Bi2O2ClBr, sheet, +1% biaxial strain in its plane | SevenNet-l3i5+D3(BJ) (machine-learned potential) | lowest zone-center optical phonon frequency (negative if imaginary): 58.33 cm-1
trigonal AcFeH6Li (space group P3m1, No. 156), uniaxial strain ∥ [0001]: -1.5%, transverse dimensions constant | r2SCAN meta-GGA | electron effective mass: 0.95 m_0
monoclinic Co4Ga2LaY2 (space group C2/m, No. 12) | PET-OMat-S (machine-learned potential) | formation energy per atom: -0.4 eV/atom
moschelite (mercurous iodide), under an applied pressure of 0.5 GPa | DFT (PBEsol) | calculated lowest direct band-gap energy E_dir: 1.784 eV
orthorhombic Ba3GeO (space group Pnma, No. 62) | evGW0@PBEsol | calculated lowest direct band-gap energy E_dir: 0.444 eV; vs experiment: optical gap 0.58 eV (at an unstated temperature, by diffuse reflectance, on a polycrystal)
AgH4C2N3Te2 (space group P21/c) | GW (G₀W₀@PBEsol) | calculated lowest direct band-gap energy E_dir: 3.505 eV
orthorhombic AgAlCu5Rh (space group Pmm2, No. 25), [010]–[001] shear strain: +3.38% | r2SCAN meta-GGA | density of states within about 0.2 eV of the Fermi energy: 0.376 states/eV per atom | strain energy E_s: 2.322 meV atom⁻¹ | shear component of the stress tensor: 1.730 GPa
orthorhombic Cu2Pd4Pt2Ru (space group Imm2, No. 44) | PET-OMat-S (machine-learned potential) | lowest zone-center optical phonon frequency (negative if imaginary): 89.01 cm-1